First-principles data

1. Ba3AlPO7 (#186): r2SCAN meta-GGA ΔEf -3.07 eV per atom
2. HfSiCSn (#25): GGA-PBEsol ΔEf 0.37 eV per atom
3. α-cristobalite SiO2 (P41212): r2SCAN meta-GGA ΔEf -3.05 eV per atom; vs measured: formation enthalpy = -904.55 kJ/mol (low cristobalite (α), 298 K)
4. BaPbO2 (#28): GGA-PBE (remark: doubtful: it includes the strain energy of another functional's geometry) ΔEf -1.80 eV per atom
5. CrMoO6 (#99): TPSS (remark: doubtful: it includes the strain energy of another functional's geometry) ΔEf -1.57 eV per atom
6. GaAlO3 (#155): GGA-PBEsol ΔEf -2.51 eV per atom
7. Ni3Cu3Sn2 (#166): r2SCAN meta-GGA (remark: doubtful: it includes the strain energy of another functional's geometry) ΔEf -0.01 eV per atom
8. Fe2Pb3O8 (#5): PBE+U ΔEf -1.33 eV per atom
9. TiNiCuCd (P4mm): AM05 (remark: doubtful: it includes the strain energy of another functional's geometry) ΔEf -0.16 eV per atom
10. BaAg2Al (#166): GGA-PBEsol ΔEf -0.24 eV per atom
11. ordered In0.5Al0.5SbN2 (#156): MACE-MPA-0 (machine-learned potential) ΔEf 0.08 eV per atom
12. Zr5C2N3 (#166): PET-OMAD-S (machine-learned potential) ΔEf -1.61 eV per atom
13. BaPd2As2 (#12): revTPSS (remark: doubtful: it includes the strain energy of another functional's geometry) ΔEf -0.73 eV per atom
14. HgBe2SeTe2 (#119): GGA-PBE ΔEf -0.31 eV per atom
15. VMn2Sn (Ama2): MACE-MPA-0 (machine-learned potential) ΔEf 0.03 eV per atom
16. zinc-blende NbN: GGA-PBE (remark: doubtful: it includes the strain energy of another functional's geometry) ΔEf -0.72 eV per atom; vs measured: NbN (hexagonal): formation enthalpy = -55.9 kcal/mol (298 K)
17. LiSi (#227): r2SCAN meta-GGA ΔEf 0.13 eV per atom; vs measured: LiSi (I41/a): formation enthalpy = -37 kJ/mol (at 298 K, from hydrogen sorption equilibria)
18. ordered Ca0.5Sr0.5ZrO3 (#38): GGA-PBE (remark: doubtful: it includes the strain energy of another functional's geometry) ΔEf -3.20 eV per atom
19. ordered PbGe0.5Si0.5 (#160): DFT-LDA ΔEf 0.24 eV per atom
20. Ag4CuNiGe2 (#25): GGA-PBE ΔEf 0.12 eV per atom
21. Ta3PdSi4 (Pm): MACE-MPA-0 (machine-learned potential) (remark: doubtful: it relaxed to a cell whose proportions differ from the given one's by over 8%) ΔEf -0.32 eV per atom
22. CuSe2NbO7 (#63): MACE-MPA-0+D3(BJ) (machine-learned potential) ΔEf -1.39 eV per atom
23. Ta2S5 (#65): DFT-LDA (remark: doubtful: it includes the strain energy of another functional's geometry) ΔEf -0.74 eV per atom
24. VPtSi (#216): r2SCAN meta-GGA ΔEf -0.56 eV per atom